Computed values

- AuZn (space group P2$_1$3, no. 198), (001) facet, 10.0 Å film: r2SCAN+SOC E$_{surf}$ 0.91 J m⁻²
- NaCdPS$_4$ (space group I$\bar{4}$, no. 82), (100) facet, 12.8 Å film: DFT-PBEsol E$_{vac}$ − E$_{CBM}$ 3.55 eV
- Ta4Pt4AlIn3 (space group P-43m): DFT-r2SCAN ΔH$_f$ -0.57 eV per atom
- orthorhombic gersdorffite (NiAsS), (100) facet, 11.2 Å film: DFT-PBEsol DOS within ~0.2 eV of E$_F$ 0.461 states/eV per atom
- BaAuAl$_2$Ge (space group I4mm, no. 107), neutral Ba vacancy, 25-atom cell, from the pure elements: DFT-PBEsol formation energy 3.36 eV
- BaYMnS4 (space group P21/m), neutral Y-on-Mn antisite, 28-atom cell: r2SCAN+rVV10 DOS within ~0.4 eV of E$_F$ 0.111 states/eV per atom, spin polarization ratio near the Fermi energy 97.60 %, total magnetic moment per cell 12 Bohr magnetons, largest atomic spin magnetic moment 3.433 Bohr magnetons
- Te$_2$SeO$_7$, substitutional vanadium impurity at the Te site in a sheet, 1 in 8: DFT-r2SCAN E$_{vac}$ − E$_{CBM}$ 6.09 eV
- Cu3In (space group P63/mmc), Hg substituting for In, 1 in 6: DFT (LDA) DOS within ~0.4 eV of E$_F$ 0.322 states/eV per atom
- Bi$_2$OS$_2$ (space group P4/nmm, no. 129), substitutional Sb impurity at the Bi site (4-fold site), 12.5% Sb: r2SCAN+D3(BJ) (remark: doubtful) computed maximum gap around the Fermi energy 1.016 eV, computed energy gap between occupied and unoccupied states 1.016 eV; vs measured: undoped Bi2OS2 (tetragonal layered, CeOBiS2 type, P4/nmm): band gap 0.99 eV (powder, diffuse reflectance)
- MnCoPt$_2$Ni$_2$ (space group P2/m, no. 10): BEEF-vdW net magnetization 1.21 Bohr magnetons per atom
- TaV$_3$Te$_8$ (space group R$\bar{3}$m, no. 166): rev-vdW-DF2 average volume per atom 26.1 Å³/atom
- Ag$_2$HgI$_4$ (space group I$\bar{4}$, no. 82), neutral Ag vacancy (site 2 of 2), 35-atom cell, from the pure elements: DFT-PBEsol formation energy 0.79 eV